{"compound": "AgBiTe₂", "space_group": "#166", "system": "initial symmetry R3̄m", "method": "vdW-DF-cx", "volume [Å³/atom]": 28.7, "experimental value": "AgBiTe2 (P-3m1): volume 29.89 Å³/atom (diffraction)"}
{"compound": "PuPd₂Si₂", "space_group": "#139", "system": "(110) plane strained biaxially by +0.8%", "method": "PET-OMat-S (machine-learned potential)", "volume [Å³/atom]": 17.4}
{"compound": "CdGaSbS", "space_group": "#160", "system": "(112̄0) plane strained biaxially by +3%", "method": "PBEsol", "volume [Å³/atom]": 27.8}
{"compound": "PbGe₂Si₅", "space_group": "#25", "system": "under 8 GPa pressure", "method": "r²SCAN+rVV10", "volume [Å³/atom]": 21.0}